Computed values

AuBi3 (space group P4/mmm), at 1 GPa by WC → volume per atom 30.1 Å^3/atom
YSc3InN5 (space group Imm2), at 15 GPa by MACE-MPA-0 (machine-learned potential) → volume per atom 11.6 Å^3/atom
Sr2MnFeO6 (space group Fm-3m), 5 GPa by PBE → volume per atom 11.1 Å^3/atom
WC-type MoN by r²SCAN+rVV10 → volume per atom 10.1 Å^3/atom [experiment: MoN (P63mc): volume = 10.01 Å³/atom (diffraction)]
CoAg (space group P-6m2) by PBEsol → volume per atom 13.8 Å^3/atom
zinc-blende HfC by PBEsol (remark: doubtful) → volume per atom 15.7 Å^3/atom
fluorite-type AuAl2 by SevenNet-l3i5 (machine-learned potential) → volume per atom 18.6 Å^3/atom [experiment: volume = 18.00 Å³/atom (diffraction)]
CuPt-ordered InGaSb2 by PBEsol → volume per atom 31.6 Å^3/atom
Ni2Cu (space group I4/mmm), +2% biaxial strain in the (001) plane by PBEsol → volume per atom 10.8 Å^3/atom
LiGeNbO5 (space group Pnma), uniaxial strain ∥ [100]: -0.5% by PBE → volume per atom 12.6 Å^3/atom [experiment: unstrained LiGeNbO5 (Pnma): volume = 12.18 Å³/atom (diffraction)]
Co3NiSi8 (space group Cmmm), -0.8% biaxial strain in the (001) plane by PET-MAD-S 1.6 (machine-learned potential) → volume per atom 12.4 Å^3/atom
wurtzite ZnO (space group P63mc) by revPBE+D3(BJ) → volume per atom 12.1 Å^3/atom [experiment: volume = 11.90 Å³/atom (298 K, diffraction)]
Ga2Al2SbPAs2 (space group Ama2) by PET-OMat-S (machine-learned potential) → volume per atom 24.4 Å^3/atom
W2MoReS8 (space group P-6m2) by GFN1-xTB (tight binding) (remark: doubtful: it relaxed to a cell whose proportions differ from the given one's by over 8%) → volume per atom 17.3 Å^3/atom
InCu7O4 (space group C2/m), biaxial ε_∥ = +1.5%, (001) plane by MACE-MPA-0 (machine-learned potential) → volume per atom 14.5 Å^3/atom
In3As2Sb (space group P3m1) by vdW-DF-cx → volume per atom 31.2 Å^3/atom
inverse spinel Fe3O4, biaxial ε_∥ = +0.8%, (001) plane by SevenNet-0 (machine-learned potential) → volume per atom 11.3 Å^3/atom [experiment: unstrained Fe3O4 (Fd-3m): volume = 10.56 Å³/atom (diffraction)]
antiperovskite Co4N by PBE → volume per atom 10.4 Å^3/atom
Fe2Pt3Ni3 (space group P4mm), uniaxial strain ∥ [001]: -2% by MACE-MPA-0 (machine-learned potential) → volume per atom 13.2 Å^3/atom
NiAs-type BaO, biaxial ε_∥ = -1%, (0001) plane by PBE → volume per atom 20.6 Å^3/atom
ReMoO6 (space group Cmmm) by PET-OMat-S (machine-learned potential) → volume per atom 15.1 Å^3/atom
NaAg2 (space group Fd-3m) by PBEsol → volume per atom 20.1 Å^3/atom [experiment: volume = 20.72 Å³/atom (diffraction)]
W2Mo2SeTe7 (space group Pm), -1% uniaxial strain along [010] by rev-vdW-DF2 → volume per atom 24.7 Å^3/atom
2H-SnS2, biaxial ε_∥ = -1.6%, (0001) plane by r²SCAN+D3(BJ) → volume per atom 22.5 Å^3/atom
HgTaO3 (space group Pm-3m) by SevenNet-0 (machine-learned potential) → volume per atom 13.1 Å^3/atom
EuZnSiSe4 (space group Ama2), biaxial ε_∥ = -1%, (010) plane by LDA → volume per atom 23.3 Å^3/atom
MgSiN2 (space group P-6m2) by PBE → volume per atom 13.5 Å^3/atom
Ta2O5 (space group Pmm2) by PET-OMat-S (machine-learned potential) → volume per atom 12.8 Å^3/atom [experiment: Ta2O5 (Pmmm): volume = 12.73 Å³/atom (diffraction)]
MnZnO2 (space group P3m1), uniaxial strain ∥ [1-100]: +0.8% by PBEsol (remark: not the ground state) → volume per atom 12.5 Å^3/atom
GeSn2C2 (space group Imm2), 1.5 GPa by rev-vdW-DF2 → volume per atom 17.1 Å^3/atom
CsLiCu2Br6 (space group I-4m2), 1.5 GPa by r2SCAN → volume per atom 26.8 Å^3/atom
TbCuIn (space group P-62m), -1.5% biaxial strain in the (0001) plane by PET-OMat-S (machine-learned potential) → volume per atom 21.1 Å^3/atom